DFT results

[HSE06@PBE] ZrO2 (#62), N replacing O (N_O) (3-fold site), 6.25% N: computed width of the largest electronic gap close to EF = 2.910 eV, computed gap between the highest occupied and lowest unoccupied levels = 2.378 eV, M_tot per cell = 1 Bohr magnetons, largest atomic spin magnetic moment = 0.261 Bohr magnetons [lab value: undoped ZrO2 (P21/c): band gap 5.5 eV]
[r2SCAN] CuPt-ordered Ga0.5Al0.5As, neutral F at an interstitial site (F_i), 28-atom cell: computed width of the largest electronic gap close to EF = 1.314 eV, computed gap between the highest occupied and lowest unoccupied levels = 0.000 eV
[LDA] KO3Br (#160): computed width of the largest electronic gap close to EF = 3.872 eV, computed gap between the highest occupied and lowest unoccupied levels = 3.872 eV
[TPSS] ordered CdSe0.25Te0.75 (#156), neutral Se vacancy (V_Se), 32-atom cell: computed width of the largest electronic gap close to EF = 0.720 eV, computed gap between the highest occupied and lowest unoccupied levels = 0.720 eV
[PBE0] ordered InP0.25As0.5Sb0.25 (#6): computed width of the largest electronic gap close to EF = 0.482 eV, computed gap between the highest occupied and lowest unoccupied levels = 0.482 eV
[LDA] ordered CdS0.6Se0.4 (#160), neutral Cd vacancy (V_Cd) (site 2 of 5), 30-atom cell (remark: doubtful: the moment doesn't fit the electron count, so bands are partly filled on this k-mesh): computed width of the largest electronic gap close to EF = 0.606 eV, computed gap between the highest occupied and lowest unoccupied levels = 0.000 eV
[HSE03] ordered CuGa0.5Al0.5O2 (#12), neutral Al vacancy (V_Al), under +2.4% of biaxial strain in the (10-10) plane, 32-atom cell: computed width of the largest electronic gap close to EF = 0.933 eV, computed gap between the highest occupied and lowest unoccupied levels = 0.000 eV, M_tot per cell = 3 Bohr magnetons, largest atomic spin magnetic moment = 0.323 Bohr magnetons [lab value: undoped CuGa0.5Al0.5O2 (alloy, R-3m): band gap 2.84 eV (optical absorption)]
[r2SCAN] beta-Ge3N4, O replacing N (O_N) (site 1 of 2), 1 in 24: computed width of the largest electronic gap close to EF = 2.320 eV, computed gap between the highest occupied and lowest unoccupied levels = 0.000 eV
[PBE+D3(BJ)] ordered SnS0.75Se1.25 (#1), Br replacing S (Br_S) (site 3 of 3), 1 in 6: computed width of the largest electronic gap close to EF = 0.432 eV, computed gap between the highest occupied and lowest unoccupied levels = 0.000 eV
[HSE06@PBE] LaOI (#129): computed width of the largest electronic gap close to EF = 5.053 eV, computed gap between the highest occupied and lowest unoccupied levels = 5.053 eV [lab value: optical gap 4.82 eV (powder, diffuse reflectance edge)]
[PBE+D3(BJ)] ordered W0.5Mo0.5Se2 (#187), under +0.75% of biaxial strain in the (0001) plane: computed width of the largest electronic gap close to EF = 0.758 eV, computed gap between the highest occupied and lowest unoccupied levels = 0.758 eV [lab value: W0.5Mo0.5Se2 (monolayer, P63/mmc): optical gap 1.65 eV (monolayer, 12 K, photoluminescence)]
[HSE06] K2NiAs2 (#15), Pd replacing Ni (Pd_Ni), 1 in 6: computed width of the largest electronic gap close to EF = 1.435 eV, computed gap between the highest occupied and lowest unoccupied levels = 1.435 eV
[r2SCAN] Li2TaNbO6 (R3), Ti substituting for Nb, 1 in 4: computed width of the largest electronic gap close to EF = 3.826 eV, computed gap between the highest occupied and lowest unoccupied levels = 0.000 eV
[HSEsol] Ga5AlP6 (#156): computed width of the largest electronic gap close to EF = 2.080 eV, computed gap between the highest occupied and lowest unoccupied levels = 2.080 eV
[HSE06@PBE] orthorhombic Sb2Se3, Si replacing Sb (Si_Sb) (5-fold site), 6.25% Si (remark: doubtful): computed width of the largest electronic gap close to EF = 0.519 eV [lab value: undoped Sb2Se3 (orthorhombic, Pnma): band gap 1.2 eV]
[PBEsol] cristobalite-type BPO4 (I-4), Sn substituting for P, 1 in 5: computed width of the largest electronic gap close to EF = 4.390 eV, computed gap between the highest occupied and lowest unoccupied levels = 0.000 eV